Calculated properties

Formula	Space group	Case	experimental value	Functional	Remark	Result
monoclinic NiCo2Se4 (001) surface	C2/m	5.3 Å thick film	-	TM	doubtful: it includes the strain energy of another functional's geometry	surface energy 0.91 J/m²
RuCo2Ni3Al6	P2/m	In_{Al} defect (site 2 of 3), In doping level: 16.7%	-	GGA-PBEsol	-	density of states within about 0.4 eV of the Fermi level 0.449 states/eV per atom; spin polarisation near the Fermi level 4.27 %; net spin moment of the cell 0.788 μB; largest spin moment on one atom 0.395 μB
CaF2	P42/mnm	-	CaF2 (Fm-3m): Young's modulus 111 GPa (polycrystal); CaF2 (fluorite, Fm-3m): shear modulus 42.4 GPa (298 K)	GGA-PBEsol	-	shear modulus (Hill average) 23.80 GPa; Young's modulus (Hill average) 64.06 GPa; elastic constant C11 77.02 GPa; elastic constant C12 66.12 GPa; elastic constant C13 52.23 GPa; elastic constant C33 139.6 GPa
Ir	R-3m	-	Ir (Fm-3m): band gap 0 eV (a metal, no gap)	SG4	-	computed band gap 0.00 eV
β-Al2TiO5	Cmcm	Ru_{Al} defect, 1-in-12 replacement	-	r²SCAN	doubtful: the cell isn't fully relaxed	substitution energy 6.86 eV
TiIr2Ga	I4/mmm	-	-	PBEsol+DMFT	-	largest lasting moment of a d shell in the paramagnet 0.000 μB; largest instantaneous moment of a d shell 1.504 μB; mass enhancement of the quasiparticles 1.041
SbSI	C2/m	N substituting for S, 1 in 12	-	r2SCAN+D3(BJ)	doubtful	substitution energy 2.70 eV
Pt6NiZn2	Fmmm	-	-	r²SCAN	without LO-TO splitting	highest zone-center phonon frequency 234 cm⁻¹
ordered Ge2.5Si4.5C	Pm	V_{C}× defect (next to 4 Si), 32-atom cell, chemical potentials of the pure elements	-	SOGGA11	doubtful: it includes the strain energy of another functional's geometry	formation energy 0.49 eV
Ti2Zr2MoC5	R3m	neutral Zr-on-Ti antisite (site 2 of 2), 40-atom cell	-	r²SCAN	-	density of states within about 0.4 eV of the Fermi level 0.228 states/eV per atom
Y3Au2Ga (110) surface	P4/mmm	7.5 Å thick film	-	PET-OMat-S (machine-learned potential)	-	surface energy 0.91 J/m²
PtS2 (001) surface	Fd-3m	10.0 Å thick film	-	HSE06	-	electron affinity 5.12 eV
Pt2CoRu5Al8	I4/mmm	-	-	r²SCAN	-	volume 13.3 Å³ per atom
BaCaZn2Ge2	P-3m1	neutral Ca vacancy, 24-atom cell	-	r²SCAN	-	density of states within about 0.4 eV of the Fermi level 0.423 states/eV per atom
Au5Al	P-62m	V_{Al}× defect, 36-atom host supercell	-	GGA-PBEsol	-	mean outward shift of the defect site's first shell of neighbours -0.014 Å; largest shift of a host atom 0.037 Å
Zn3Ga2Si3N8	Cmm2	Al substituting for Zn (4-fold site), 1 in 6	-	LDA	doubtful	net spin moment of the cell 0.000 μB; largest spin moment on one atom 0.000 μB
Cs2Zn2STe2	C2/m	(010) surface, 11.0 Å film	-	GGA-PBEsol	-	surface energy 0.26 J/m²
Mg6CrMnO8	P4/mmm	O_{i}× defect, 32-atom cell, chemical potentials of the pure elements	-	OFR2	doubtful: it includes the strain energy of another functional's geometry	formation energy 0.36 eV
Cs2Cd2OSe2	C2/m	-	-	r²SCAN	-	hole mass (harmonic mean over directions) 0.750 m_e
Ni7Cu3 (110) surface	C2/m	10.1 Å thick film	-	EAM (force field)	-	surface energy 1.93 J/m²
Pt2Al3	P-3m1	-	-	vdW-DF2	-	density of states within about 0.4 eV of the Fermi level 0.190 states/eV per atom
Sc5O2	P-1	V_{O}× defect, supercell size: 28 atoms, chemical potential limit: Sc-rich	-	LDA	doubtful: it includes the strain energy of another functional's geometry	formation energy -0.09 eV
CuGeAsSe (11-20) surface	R3m	5.9 Å thick film	-	GGA-PBEsol	-	surface energy 0.56 J/m²
β-CuI	P-3m1	-	CuI (F-43m): volume 29.08 Å³/atom (diffraction)	r2SCAN+D3(BJ)	-	volume 26.2 Å³ per atom
NbMn4P2 (100) surface	P42/mnm	6.7 Å thick film	-	r²SCAN	-	density of states within about 0.2 eV of the Fermi level 0.485 states/eV per atom; spin polarisation near the Fermi level -19.31 %; largest spin moment on one atom 4.182 μB
B20 RuSi	-	Lu_{Ru} defect, 1-in-16 replacement	-	LDA	doubtful: it includes the strain energy of another functional's geometry	substitution energy 0.84 eV
SrMgAg2Zn2 (11-20) surface	P-3m1	9.0 Å thick film	-	HSE06	doubtful	density of states within about 0.2 eV of the Fermi level 0.336 states/eV per atom
Nb3VN4 (11-20) surface	P3m1	7.8 Å thick film	-	HSE06	-	work function 3.81 eV
ordered Ge1.5Si3.5C	Cm	N_{C} defect (next to 2 Ge and 2 Si), 1-in-6 replacement	-	r2SCAN+SOC	-	density of states within about 0.4 eV of the Fermi level 0.091 states/eV per atom
RhNiAl2 (110) surface	Fm-3m	8.3 Å thick film	-	GGA-PBEsol	-	surface energy 1.71 J/m²
TiIrAu	C2/m	Ni substituting for Ir, 1 in 12	-	r2SCAN+rVV10	-	substitution energy 0.41 eV
VCu8	I4/mmm	-	-	GGA-PBEsol	not the ground state	net magnetic moment 0.26 μB per atom